Relaxed structures from a DFT study of interstitial Pt in BN (F-43m)

They can include metastable forms and reference structures, such as a clean host or a free molecule. Learned potentials proposed many of the starting structures, and made any amorphous part.

A periodic cell (B64N64Pt, charge +1, net moment 1 μB), relaxed in r2SCAN with forces of up to 0.90 eV/Å left:
129
Lattice="-7.2194 0 7.2194 0 7.2194 7.2194 -7.2194 7.2194 0" pbc="T T T"
B -0.318 1.939 1.815
B -1.865 3.644 1.823
B -3.589 5.369 1.82
B -5.323 6.928 1.763
N -6.072 5.986 2.546
N -8.47 8.383 2.562
N -2.782 2.764 2.727
N -4.47 4.452 2.724
Pt -7.166 7.284 3.429
B -5.428 1.803 3.626
B -1.925 1.869 3.642
B -3.629 3.607 3.631
B -5.366 5.313 3.63
B -1.821 5.414 3.639
B -0.055 3.628 3.663
B -3.609 7.181 3.659
B -5.361 9.082 3.844
N -4.528 2.703 4.534
N -6.327 4.492 4.529
N -2.72 4.514 4.535
N -4.52 6.309 4.53
N -9.959 8.124 4.532
N -8.144 9.935 4.534
N -8.276 6.172 4.66
N -6.156 8.298 4.765
B -3.624 1.802 5.427
B -5.428 3.606 5.428
B -1.821 3.621 5.442
B -7.26 5.394 5.44
B -3.614 5.412 5.439
B -0.022 5.414 5.434
B -9.054 7.19 5.44
B -1.817 7.209 5.435
B -5.395 7.222 5.489
B -3.601 9.02 5.454
B -7.229 9.057 5.491
B -5.43 10.848 5.453
N -6.327 2.707 6.327
N -8.134 4.49 6.343
N -4.522 4.514 6.33
N -9.955 6.314 6.342
N -6.332 6.315 6.332
N -2.716 6.315 6.336
N -11.736 8.119 6.322
N -8.136 8.118 6.333
N -9.937 9.929 6.33
N -8.135 11.736 6.337
N -4.494 8.12 6.362
N -6.331 9.957 6.362
B -5.394 1.824 7.186
B -7.233 3.627 7.213
B -3.607 3.624 7.224
B -9.035 5.412 7.228
B -5.428 5.42 7.229
B -10.818 7.213 7.21
B -7.232 7.217 7.232
B -3.63 7.218 7.234
B -9.031 9.022 7.23
B -5.426 9.025 7.246
B -1.851 9.023 7.206
B -7.232 10.82 7.235
B -3.626 10.822 7.229
B -9.033 12.638 7.239
B -5.424 12.595 7.201
B -7.25 14.417 7.23
N -8.179 2.771 8.073
N -9.938 4.51 8.124
N -6.33 4.514 8.129
N -11.672 6.265 8.068
N -8.137 6.313 8.135
N -4.528 6.314 8.134
N -13.493 8.13 8.083
N -9.937 8.12 8.13
N -6.331 8.119 8.135
N -2.767 8.128 8.093
N -11.731 9.938 8.12
N -8.137 9.921 8.134
N -4.527 9.923 8.128
N -9.933 11.737 8.136
N -6.323 11.682 8.091
N -8.123 13.548 8.153
B -5.405 3.646 9.006
B -7.233 5.419 9.036
B -3.622 5.421 9.037
B -9.033 7.218 9.037
B -5.429 7.219 9.037
B -1.903 7.247 9.009
B -10.806 9.047 9.009
B -7.231 9.021 9.037
B -3.647 9.036 9.036
B -9.029 10.828 9.037
B -5.416 10.804 9.035
B -7.205 12.546 9.008
B -13.235 8.438 9.524
N -8.14 4.51 9.941
N -9.944 6.313 9.94
N -6.333 6.313 9.938
N -11.737 8.143 9.914
N -8.136 8.117 9.939
N -4.531 8.122 9.939
N -13.538 9.938 9.907
N -9.937 9.925 9.934
N -6.328 9.919 9.938
N -11.745 11.731 9.934
N -8.131 11.717 9.94
N -9.952 13.539 9.94
B -5.43 5.417 10.839
B -7.232 7.218 10.843
B -3.631 7.221 10.845
B -9.033 9.02 10.84
B -10.827 10.842 10.837
B -7.229 10.819 10.845
B -9.059 12.609 10.869
N -8.135 6.316 11.746
N -9.943 8.117 11.743
N -6.332 8.117 11.745
N -8.137 9.917 11.744
N -13.553 11.725 11.743
N -9.961 11.707 11.739
N -11.751 13.531 11.743
N -11.696 9.975 11.77
B -5.427 7.217 12.642
B -7.23 9.021 12.644
B -9.037 10.824 12.644
B -10.842 12.631 12.643
N -9.941 9.925 13.542
N -11.742 11.726 13.54
N -8.134 8.121 13.554
N -13.548 13.532 13.551

A periodic cell (B64N64Pt, charge +3, net moment 1 μB), relaxed in HSE06 with forces of up to 0.27 eV/Å left:
129
Lattice="-7.2194 0 7.2194 0 7.2194 7.2194 -7.2194 7.2194 0" pbc="T T T"
B -1.753 1.753 0.015
B -3.383 3.374 0.246
B -3.568 1.742 1.834
B -8.986 7.201 1.791
N -2.679 2.692 2.699
N -4.509 4.497 2.68
N -6.287 6.286 2.667
N -8.094 8.106 2.687
B -3.569 0.046 3.55
B -5.397 1.798 3.616
B -7.213 3.592 3.636
B -3.582 3.603 3.603
B -8.985 5.443 3.578
B -5.399 5.397 3.601
B -7.197 7.2 3.578
B -3.598 7.204 3.609
B -8.996 9.018 3.59
B -5.422 8.972 3.566
N -4.489 2.713 4.494
N -6.304 4.503 4.502
N -2.686 4.505 4.499
N -8.097 6.31 4.491
N -4.498 6.298 4.497
N -9.893 8.134 4.485
N -6.309 8.084 4.484
N -8.107 9.911 4.49
B -10.583 5.762 5.183
B -5.662 10.582 5.191
B -5.393 0.115 5.345
B -7.207 1.815 5.414
B -3.576 1.838 5.391
B -8.984 3.59 5.446
B -5.394 3.61 5.407
B -7.194 5.404 5.407
B -3.593 5.401 5.407
B -5.402 7.186 5.401
B -1.794 7.204 5.414
B -8.955 7.265 5.379
B -7.24 8.96 5.378
B -3.601 8.961 5.419
B -9.009 10.822 5.396
N -6.301 2.712 6.307
N -8.106 4.507 6.313
N -4.494 4.506 6.307
N -6.303 6.302 6.307
N -2.685 6.298 6.311
N -9.859 6.386 6.304
N -8.104 8.111 6.307
N -4.5 8.089 6.312
N -11.693 8.172 6.288
N -6.356 9.843 6.302
N -9.901 9.933 6.302
N -8.088 11.715 6.321
B -7.224 0.052 7.205
B -5.393 1.833 7.208
B -7.194 3.604 7.219
B -8.975 5.412 7.216
B -5.396 5.401 7.211
B -12.547 6.033 7.153
B -7.201 7.199 7.212
B -3.587 7.186 7.217
B -10.745 7.339 7.209
B -9.02 9.018 7.213
B -5.402 8.957 7.218
B -7.318 10.691 7.204
B -10.812 10.829 7.208
B -9.007 12.616 7.213
N -5.622 12 7.462
N -8.097 2.696 8.118
N -9.879 4.503 8.147
N -6.301 4.506 8.114
N -8.107 6.31 8.116
N -4.494 6.301 8.116
N -11.608 6.499 8.134
N -13.517 8.139 8.11
N -6.307 8.097 8.121
N -2.674 8.085 8.121
N -9.884 8.158 8.121
N -11.713 9.932 8.115
N -8.155 9.872 8.132
N -9.909 11.722 8.116
N -8.077 13.507 8.1
N -4.486 9.845 8.169
N -6.457 11.459 8.258
B -5.404 3.604 9.008
B -10.802 5.422 9.028
B -7.2 5.407 9.015
B -9.007 7.216 9.024
B -5.397 7.199 9.016
B -12.611 7.272 9.037
B -14.42 9.021 9.014
B -10.816 9.035 9.022
B -7.221 8.981 9.036
B -9.04 10.811 9.028
B -10.812 12.623 9.008
B -8.97 3.592 9.05
B -5.388 10.69 9.132
B -7.252 12.608 9.063
N -8.105 4.508 9.917
N -9.912 6.31 9.921
N -6.302 6.309 9.921
N -11.716 8.123 9.925
N -8.118 8.105 9.933
N -4.493 8.111 9.916
N -13.526 9.915 9.91
N -9.927 9.925 9.938
N -11.72 11.727 9.919
N -8.137 11.711 9.948
N -9.9 13.53 9.91
N -6.319 9.872 9.967
B -7.238 3.592 10.782
B -9.01 5.409 10.826
B -5.4 5.412 10.79
B -7.208 7.215 10.824
B -9.021 9.012 10.837
B -10.85 10.81 10.798
N -8.106 6.309 11.728
N -9.917 8.105 11.731
N -6.307 8.154 11.701
N -11.747 9.86 11.691
N -8.125 9.925 11.741
N -13.556 11.721 11.691
N -11.707 13.605 11.675
N -9.959 11.722 11.772
B -7.213 5.42 12.621
Pt -11.577 11.627 13.377
N -13.539 13.711 13.433
N -8.112 8.122 13.531
N -9.878 9.861 13.563

A periodic cell (B64N64Pt, charge +2), relaxed in HSE06 with forces of up to 0.47 eV/Å left:
129
Lattice="-7.2194 0 7.2194 0 7.2194 7.2194 -7.2194 7.2194 0" pbc="T T T"
B -1.759 1.755 0.011
B -3.41 3.385 0.23
N -2.686 2.692 2.698
N -4.511 4.493 2.707
N -6.28 6.28 2.653
N -8.096 8.105 2.683
B -3.574 0.039 3.555
B -5.402 1.789 3.623
B -7.212 3.585 3.632
B -3.594 3.607 3.603
B -8.985 5.428 3.577
B -5.396 5.393 3.598
B -7.191 7.194 3.567
B -9 9.018 3.586
B -5.418 8.976 3.565
N -4.493 2.71 4.497
N -6.308 4.502 4.503
N -2.69 4.507 4.497
N -8.093 6.309 4.484
N -4.5 6.302 4.498
N -9.895 8.134 4.483
N -6.307 8.086 4.479
N -8.11 9.912 4.486
B -10.594 5.739 5.198
B -5.66 10.594 5.19
B -5.399 0.093 5.367
B -7.209 1.808 5.416
B -3.581 1.837 5.389
B -8.99 3.591 5.441
B -5.397 3.609 5.405
B -1.791 3.608 5.393
B -7.197 5.404 5.403
B -3.595 5.403 5.404
B -5.403 7.19 5.398
B -1.794 7.204 5.413
B -8.954 7.263 5.376
B -7.236 8.966 5.376
B -3.601 8.967 5.418
N -6.305 2.712 6.307
N -8.11 4.509 6.312
N -4.497 4.507 6.305
N -6.305 6.303 6.305
N -2.689 6.3 6.308
N -9.852 6.392 6.298
N -8.1 8.115 6.302
N -4.502 8.091 6.31
N -11.694 8.176 6.284
N -9.901 9.935 6.299
N -6.354 9.851 6.297
N -8.099 11.717 6.309
B -7.224 0.041 7.207
B -5.395 1.831 7.206
B -7.2 3.605 7.217
B -8.986 5.414 7.214
B -5.399 5.403 7.209
B -12.542 5.986 7.18
B -7.203 7.203 7.21
B -3.589 7.189 7.215
B -10.735 7.359 7.204
B -9.009 9.029 7.212
B -5.401 8.964 7.22
B -7.302 10.724 7.206
B -10.812 10.83 7.205
B -9.007 12.618 7.208
N -5.403 11.989 7.696
N -8.102 2.698 8.116
N -9.888 4.503 8.144
N -6.304 4.507 8.113
N -8.109 6.312 8.113
N -4.497 6.302 8.114
N -11.582 6.556 8.112
N -13.521 8.142 8.107
N -6.309 8.098 8.119
N -2.677 8.084 8.121
N -9.87 8.174 8.117
N -11.713 9.933 8.113
N -8.149 9.879 8.126
N -9.91 11.722 8.114
N -8.085 13.507 8.099
N -4.491 9.828 8.174
N -6.482 11.443 8.234
B -8.985 3.596 9.044
B -5.405 3.605 9.007
B -10.83 5.426 9.012
B -7.205 5.408 9.014
B -9.009 7.219 9.022
B -5.4 7.201 9.017
B -12.597 7.276 9.021
B -14.423 9.021 9.01
B -10.81 9.039 9.02
B -7.22 8.986 9.038
B -9.033 10.81 9.024
B -10.812 12.624 9.007
B -7.242 12.584 9.036
B -8.988 14.417 9.008
B -3.58 8.962 9.05
B -5.424 10.708 9.115
N -8.112 4.509 9.913
N -9.915 6.312 9.917
N -6.305 6.309 9.92
N -11.714 8.129 9.923
N -8.118 8.104 9.933
N -4.496 8.104 9.921
N -13.528 9.918 9.906
N -9.925 9.927 9.936
N -11.721 11.727 9.918
N -8.132 11.707 9.941
N -9.901 13.527 9.909
N -6.32 9.856 9.981
B -7.243 3.595 10.779
B -9.016 5.411 10.822
B -5.402 5.412 10.793
B -10.818 7.205 10.824
B -7.21 7.213 10.828
B -9.02 9.012 10.836
B -10.842 10.816 10.799
N -8.109 6.309 11.728
N -9.918 8.105 11.73
N -6.308 8.139 11.715
N -11.743 9.865 11.688
N -8.125 9.921 11.742
N -13.565 11.721 11.683
N -9.938 11.728 11.749
N -11.709 13.601 11.678
B -7.215 5.417 12.629
Pt -11.597 11.621 13.361
N -8.113 8.118 13.533
N -13.544 13.675 13.467
N -9.878 9.859 13.561

A periodic cell (B64N64Pt, charge +1, net moment 1 μB), relaxed in HSE06 with forces of up to 0.61 eV/Å left:
129
Lattice="-7.2194 0 7.2194 0 7.2194 7.2194 -7.2194 7.2194 0" pbc="T T T"
B -3.371 3.412 0.162
B -3.541 1.735 1.825
B -5.158 3.544 1.841
N -6.307 6.286 2.646
N -2.655 2.686 2.708
N -4.394 4.504 2.746
N -8.099 8.113 2.689
B -3.59 0.019 3.575
B -5.385 1.808 3.587
B -7.187 3.623 3.567
B -3.547 3.6 3.624
B -5.387 5.398 3.579
B -7.197 7.201 3.576
B -8.993 9.009 3.598
N -4.486 2.703 4.492
N -6.29 4.509 4.479
N -2.684 4.509 4.497
N -8.091 6.311 4.48
N -4.496 6.315 4.484
N -9.901 8.118 4.491
N -6.304 8.101 4.485
N -8.112 9.91 4.492
B -10.606 5.584 5.205
B -5.621 10.634 5.237
B -5.388 0.024 5.406
B -7.189 1.808 5.394
B -3.592 1.802 5.392
B -8.966 3.604 5.39
B -5.392 3.606 5.391
B -1.825 3.598 5.375
B -7.188 5.412 5.386
B -3.6 5.411 5.391
B -8.971 7.234 5.385
B -5.398 7.208 5.392
B -7.236 8.977 5.391
B -7.227 12.614 5.427
N -6.291 2.706 6.296
N -8.085 4.508 6.294
N -4.498 4.508 6.293
N -6.294 6.311 6.295
N -2.711 6.32 6.29
N -9.848 6.353 6.295
N -11.703 8.127 6.302
N -8.108 8.105 6.298
N -4.497 8.116 6.299
N -9.928 9.913 6.292
N -6.371 9.877 6.32
N -8.193 11.713 6.25
B -7.236 0.031 7.221
B -8.965 1.77 7.207
B -7.187 3.604 7.205
B -3.603 3.603 7.198
B -8.966 5.413 7.203
B -5.395 5.41 7.201
B -1.838 5.424 7.189
B -7.193 7.211 7.202
B -3.596 7.213 7.206
B -10.76 7.275 7.21
B -12.614 9.028 7.206
B -9.043 8.991 7.202
B -5.386 8.994 7.222
B -7.428 10.73 7.16
B -12.592 5.762 7.422
N -8.084 2.697 8.11
N -9.841 4.504 8.148
N -6.294 4.508 8.107
N -8.087 6.316 8.109
N -4.498 6.313 8.105
N -13.517 8.13 8.115
N -9.897 8.127 8.114
N -6.295 8.114 8.107
N -2.677 8.106 8.108
N -8.202 9.847 8.103
N -11.716 9.923 8.108
N -9.93 11.726 8.103
N -6.907 11.691 8.071
N -5.632 11.745 8.085
N -8.192 13.597 8.101
N -11.593 6.459 8.178
N -4.381 9.808 8.164
B -8.961 3.595 9.043
B -7.191 5.411 9.012
B -3.599 5.414 9.009
B -8.982 7.227 9.018
B -5.393 7.212 9.013
B -1.813 7.235 9.007
B -12.605 7.261 9.043
B -14.416 9.019 9.015
B -10.815 9.023 9.015
B -7.199 9.027 8.996
B -12.618 10.823 9.01
B -9.05 10.807 9.015
B -7.394 12.679 9.004
B -10.741 5.434 9.059
N -8.093 4.509 9.918
N -9.868 6.329 9.935
N -6.295 6.313 9.914
N -11.714 8.129 9.93
N -8.086 8.126 9.918
N -4.485 8.109 9.915
N -13.521 9.919 9.911
N -9.928 9.916 9.92
N -6.265 9.953 9.87
N -11.719 11.727 9.915
N -8.161 11.73 9.927
N -9.917 13.54 9.907
B -7.23 3.596 10.793
B -8.987 5.414 10.833
B -5.398 5.412 10.804
B -10.801 7.22 10.825
B -7.191 7.22 10.823
B -12.623 8.998 10.801
B -8.998 9.024 10.816
B -10.817 10.826 10.805
B -8.997 12.634 10.794
N -8.089 6.317 11.735
N -9.902 8.12 11.72
N -6.288 8.126 11.715
N -11.729 9.891 11.702
N -8.082 9.925 11.7
N -13.568 11.72 11.69
N -9.857 11.728 11.669
N -11.707 13.571 11.682
B -9.005 7.217 12.624
B -10.804 9 12.627
N -8.093 8.121 13.518
N -9.842 9.879 13.522
Pt -11.692 11.717 13.515
N -13.538 13.575 13.58

A periodic cell (B64N64Pt), relaxed in HSE06 with forces of up to 0.25 eV/Å left:
129
Lattice="-7.2194 0 7.2194 0 7.2194 7.2194 -7.2194 7.2194 0" pbc="T T T"
B -0.023 0.025 0.003
B -3.393 3.426 0.136
B -5.449 5.744 0.299
B -3.543 1.739 1.821
B -5.158 3.553 1.87
N -2.653 2.684 2.71
N -6.306 6.284 2.653
N -8.099 8.112 2.688
N -4.378 4.501 2.768
B -5.387 1.806 3.587
B -7.189 3.621 3.566
B -3.541 3.6 3.629
B -5.383 5.397 3.581
B -7.195 7.198 3.577
B -8.99 9.008 3.599
N -4.485 2.698 4.495
N -6.288 4.508 4.482
N -2.683 4.509 4.497
N -8.088 6.309 4.481
N -4.495 6.318 4.487
N -9.901 8.115 4.491
N -6.301 8.104 4.486
N -8.109 9.911 4.49
B -10.618 5.517 5.186
B -5.558 10.674 5.264
B -7.19 1.803 5.392
B -8.973 3.602 5.382
B -5.391 3.603 5.391
B -1.827 3.598 5.369
B -7.189 5.411 5.386
B -3.599 5.412 5.39
B -12.607 7.229 5.407
B -8.975 7.226 5.386
B -5.396 7.215 5.394
B -10.812 9.014 5.394
B -7.225 8.989 5.396
B -7.228 12.61 5.425
N -8.211 11.713 6.229
N -6.291 2.702 6.296
N -8.086 4.506 6.293
N -4.497 4.508 6.293
N -9.849 6.343 6.287
N -6.293 6.312 6.295
N -2.714 6.324 6.286
N -11.705 8.118 6.302
N -8.105 8.106 6.295
N -4.496 8.123 6.299
N -9.929 9.909 6.29
N -6.361 9.889 6.309
B -7.418 10.766 7.142
B -8.97 1.774 7.202
B -7.189 3.603 7.202
B -3.6 3.599 7.197
B -8.973 5.412 7.199
B -5.395 5.411 7.2
B -1.838 5.422 7.183
B -7.193 7.216 7.2
B -3.597 7.219 7.203
B -10.765 7.258 7.206
B -12.614 9.022 7.205
B -9.037 8.991 7.201
B -5.388 9.015 7.222
N -6.922 11.728 8.03
N -8.084 2.697 8.109
N -6.293 4.507 8.104
N -8.086 6.315 8.107
N -4.498 6.315 8.102
N -13.519 8.129 8.117
N -9.899 8.12 8.108
N -6.293 8.119 8.104
N -2.678 8.107 8.106
N -11.716 9.919 8.106
N -8.195 9.853 8.093
N -9.929 11.724 8.099
N -5.621 11.722 8.141
N -8.202 13.596 8.103
N -9.839 4.501 8.151
N -11.604 6.456 8.19
N -4.38 9.81 8.168
B -8.964 3.595 9.041
B -7.191 5.412 9.01
B -3.598 5.412 9.007
B -8.982 7.226 9.014
B -5.394 7.216 9.009
B -1.816 7.233 9.005
B -14.416 9.02 9.016
B -10.811 9.019 9.012
B -7.197 9.036 8.988
B -12.616 10.822 9.01
B -9.04 10.804 9.01
B -7.403 12.644 8.998
B -10.741 5.428 9.065
B -12.607 7.262 9.054
N -8.09 4.509 9.917
N -9.865 6.33 9.935
N -6.295 6.314 9.909
N -11.711 8.13 9.93
N -8.085 8.127 9.913
N -4.485 8.11 9.912
N -13.518 9.92 9.911
N -9.924 9.911 9.913
N -6.266 9.951 9.879
N -11.717 11.725 9.911
N -8.163 11.726 9.934
N -9.918 13.538 9.904
B -7.221 3.6 10.8
B -8.985 5.414 10.832
B -5.396 5.412 10.805
B -10.799 7.221 10.825
B -7.19 7.22 10.818
B -3.593 7.231 10.795
B -12.615 9.003 10.806
B -8.997 9.022 10.812
B -10.809 10.821 10.806
B -8.993 12.621 10.791
N -9.837 11.72 11.642
N -8.089 6.319 11.73
N -9.9 8.121 11.718
N -6.288 8.121 11.715
N -11.724 9.889 11.693
N -8.081 9.921 11.7
N -13.561 11.721 11.687
N -11.705 13.568 11.669
B -9.005 7.218 12.62
B -10.805 9.011 12.623
N -8.095 8.12 13.517
N -9.843 9.878 13.52
Pt -11.732 11.818 13.577
N -13.543 13.573 13.579

A periodic cell (B64N64Pt, charge -1, net moment 1 μB), relaxed in HSE06 with forces of up to 0.34 eV/Å left:
129
Lattice="-7.2194 0 7.2194 0 7.2194 7.2194 -7.2194 7.2194 0" pbc="T T T"
B -5.398 5.401 0.011
B -7.183 7.217 0.039
B -0.748 1.897 1.731
B -5.419 3.605 1.821
B -1.917 3.675 1.826
B -7.173 5.39 1.812
B -3.599 5.403 1.82
N -1.52 1.085 2.575
N -6.081 6.125 2.574
N -2.829 2.796 2.742
N -4.496 4.487 2.728
Pt -7.287 7.389 3.391
B -5.427 1.804 3.636
B -7.217 3.611 3.632
B -3.657 3.636 3.64
B -5.374 5.378 3.615
B -1.797 5.397 3.635
B -3.573 7.202 3.638
B -7.189 10.799 3.623
B -1.99 1.861 3.672
B -9.045 5.391 3.656
N -4.538 2.708 4.546
N -6.323 4.504 4.531
N -2.71 4.51 4.537
N -4.493 6.308 4.532
N -8.128 9.923 4.513
N -9.987 8.117 4.563
N -8.27 6.175 4.661
N -6.121 8.265 4.689
B -7.222 1.799 5.447
B -9.032 3.605 5.428
B -5.434 3.605 5.446
B -10.831 5.407 5.432
B -7.258 5.401 5.436
B -3.608 5.408 5.436
B -12.63 7.213 5.436
B -9.043 7.184 5.445
B -1.796 7.206 5.443
B -10.844 9.017 5.445
B -7.187 9.031 5.442
B -3.602 9.019 5.433
B -9.017 10.829 5.43
B -5.401 10.827 5.438
B -7.21 12.623 5.436
B -5.389 7.226 5.45
N -8.128 4.489 6.348
N -4.516 4.501 6.338
N -9.942 6.309 6.348
N -6.326 6.307 6.329
N -2.709 6.305 6.333
N -11.709 8.115 6.319
N -8.112 8.111 6.326
N -4.505 8.111 6.344
N -9.917 9.923 6.33
N -6.317 9.946 6.35
N -8.118 11.73 6.333
N -6.33 2.687 6.36
B -7.256 3.599 7.239
B -9.031 5.411 7.233
B -5.435 5.394 7.233
B -10.802 7.201 7.228
B -7.219 7.208 7.226
B -3.658 7.201 7.207
B -12.578 9.001 7.224
B -9.008 9.015 7.228
B -5.423 9.019 7.233
B -1.916 9.016 7.164
B -10.812 10.824 7.237
B -7.211 10.825 7.234
B -3.632 10.831 7.226
B -9.015 12.635 7.238
N -8.359 2.817 8.015
N -9.962 4.537 8.13
N -6.331 4.477 8.15
N -11.648 6.274 8.1
N -8.118 6.303 8.135
N -4.538 6.294 8.131
N -13.324 8.018 8.078
N -9.9 8.111 8.131
N -6.322 8.113 8.136
N -2.822 8.102 8.052
N -11.693 9.921 8.136
N -8.114 9.921 8.136
N -4.536 9.929 8.127
N -9.916 11.73 8.137
N -6.314 11.705 8.109
N -8.12 13.552 8.144
B -7.222 5.392 9.039
B -12.496 7.126 9.003
B -9.01 7.206 9.04
B -5.428 7.206 9.037
B -1.986 7.188 8.995
B -10.787 9.011 9.047
B -7.218 9.019 9.04
B -3.667 9.035 9.032
B -9.007 10.831 9.044
B -10.844 12.617 9.043
B -12.581 10.83 9.056
B -13.814 8.748 9.296
N -8.123 4.486 9.932
N -9.902 6.297 9.946
N -6.322 6.302 9.943
N -8.113 8.112 9.945
N -4.534 8.117 9.942
N -9.901 9.925 9.945
N -6.321 9.921 9.944
N -11.711 11.736 9.942
N -8.109 11.728 9.947
N -9.985 13.501 9.943
N -11.64 8.1 9.956
N -13.329 9.969 10.035
B -12.631 12.622 10.846
B -7.217 7.208 10.851
B -9.011 9.018 10.853
B -12.505 9.057 10.926
B -10.806 10.828 10.855
B -10.856 14.43 10.853
N -13.531 11.723 11.75
N -9.944 11.707 11.746
N -8.114 6.304 11.753
N -9.902 8.11 11.76
N -6.322 8.113 11.755
N -8.118 9.92 11.754
N -11.654 9.951 11.783
N -11.744 13.526 11.75
N -9.964 9.926 13.519
N -11.735 11.729 13.546
N -8.121 8.124 13.57
N -13.53 13.525 13.552

A periodic cell (B64N64Pt, charge +4), relaxed in HSE06 with forces of up to 0.38 eV/Å left:
129
Lattice="-7.2194 0 7.2194 0 7.2194 7.2194 -7.2194 7.2194 0" pbc="T T T"
B -1.748 1.757 0.013
B -3.362 3.384 0.237
B -3.542 1.725 1.841
B -8.999 7.211 1.793
B -5.192 3.394 2.006
N -2.669 2.687 2.704
N -4.486 4.503 2.68
N -6.292 6.279 2.655
N -8.096 8.103 2.687
B -3.569 0.04 3.558
B -5.377 1.791 3.619
B -7.213 3.617 3.625
B -3.553 3.592 3.625
B -5.403 5.401 3.604
B -8.992 5.455 3.579
B -7.199 7.2 3.578
B -8.991 9.01 3.593
B -5.424 8.971 3.566
N -4.485 2.711 4.493
N -6.301 4.506 4.496
N -2.684 4.506 4.498
N -8.1 6.309 4.49
N -4.498 6.299 4.492
N -9.895 8.13 4.488
N -6.312 8.08 4.483
N -8.111 9.907 4.49
B -10.582 5.751 5.192
B -5.677 10.569 5.179
B -5.383 0.101 5.356
B -7.204 1.82 5.411
B -3.577 1.827 5.397
B -8.979 3.594 5.444
B -5.394 3.611 5.409
B -1.805 3.592 5.389
B -7.193 5.405 5.406
B -3.598 5.401 5.406
B -5.404 7.185 5.4
B -8.958 7.259 5.379
B -7.247 8.947 5.37
B -3.599 8.965 5.417
N -6.298 2.711 6.304
N -8.101 4.508 6.311
N -4.496 4.506 6.304
N -6.303 6.303 6.305
N -2.693 6.303 6.304
N -9.86 6.378 6.309
N -8.108 8.105 6.304
N -4.501 8.095 6.312
N -11.693 8.162 6.294
N -6.364 9.839 6.3
N -9.908 9.925 6.3
N -8.117 11.711 6.305
B -7.226 0.055 7.212
B -5.392 1.832 7.21
B -7.189 3.604 7.218
B -3.6 3.607 7.206
B -8.964 5.413 7.215
B -5.398 5.401 7.21
B -1.813 5.402 7.208
B -12.504 6.024 7.201
B -7.201 7.197 7.209
B -3.592 7.188 7.215
B -10.735 7.335 7.215
B -9.03 9.007 7.211
B -5.407 8.951 7.216
B -7.372 10.646 7.154
N -5.674 11.991 7.52
N -8.093 2.694 8.118
N -9.867 4.506 8.146
N -6.301 4.507 8.114
N -8.1 6.312 8.116
N -4.497 6.304 8.115
N -13.514 8.134 8.112
N -6.304 8.1 8.117
N -2.675 8.089 8.119
N -9.883 8.155 8.123
N -11.714 9.929 8.115
N -8.168 9.862 8.122
N -6.631 11.58 8.11
N -9.917 11.721 8.115
N -8.11 13.529 8.097
N -11.579 6.49 8.156
N -4.461 9.85 8.174
B -5.405 3.603 9.007
B -10.766 5.43 9.035
B -7.196 5.407 9.015
B -8.996 7.222 9.024
B -5.397 7.197 9.015
B -12.608 7.274 9.043
B -14.418 9.019 9.015
B -10.816 9.035 9.023
B -7.219 8.988 9.012
B -9.053 10.811 9.025
B -10.819 12.623 9.008
B -8.959 3.589 9.05
B -7.309 12.652 9.067
N -8.101 4.506 9.918
N -9.895 6.315 9.929
N -6.299 6.311 9.921
N -11.716 8.124 9.928
N -8.104 8.117 9.93
N -4.488 8.11 9.918
N -13.526 9.914 9.909
N -9.93 9.928 9.94
N -6.306 9.929 9.909
N -11.722 11.726 9.921
N -8.151 11.722 9.948
N -9.908 13.531 9.914
B -7.24 3.586 10.779
B -8.999 5.41 10.827
B -5.401 5.41 10.789
B -10.812 7.208 10.829
B -7.203 7.218 10.822
B -9.016 9.019 10.834
B -10.855 10.81 10.8
N -8.099 6.311 11.732
N -9.914 8.109 11.73
N -6.301 8.156 11.701
N -11.75 9.863 11.697
N -8.114 9.933 11.73
N -13.558 11.718 11.692
N -11.708 13.596 11.684
N -9.976 11.717 11.791
B -7.221 5.408 12.616
B -9.01 7.208 12.632
Pt -11.618 11.627 13.401
N -8.106 8.123 13.529
N -13.527 13.678 13.472
N -9.875 9.87 13.559
